Computed values

Formula  Space group  Case  Functional  Remark  Volume [Å^3/atom]  measured
MgBeZn2O4  I-42m  -  GGA-PBEsol  -  10.4  -
NiSn4  P3121  -  r2SCAN+rVV10  -  22.5  -
ScAlO3 perovskite  -  -  GGA-PBEsol  -  9.3  volume = 9.30 Å³/atom (diffraction)
4H-Ge  P63/mmc  +2% uniaxial strain along [0001]  LAK  -  24.7  unstrained Ge (Fd-3m): volume = 22.64 Å³/atom (298 K, diffraction)
HfSe2  R-3m  -  rev-vdW-DF2  -  25.6  -
CO2  P42/mnm  initial structure: P42/mnm  MACE-MPA-0+D3(BJ) (machine-learned potential)  doubtful: it relaxed to a cell whose proportions differ from the given one's by over 8%  17.1  CO2 (Pa-3): volume = 14.82 Å³/atom (150 K, diffraction)
Ge5SSe2Te2  R-3m  4 GPa  MACE-MPA-0 (machine-learned potential)  -  22.4  -
CdS  R3m  at 1.5 GPa  Stillinger-Weber (force field)  -  24.2  CdS (F-43m) at ambient pressure: volume = 24.81 Å³/atom (diffraction)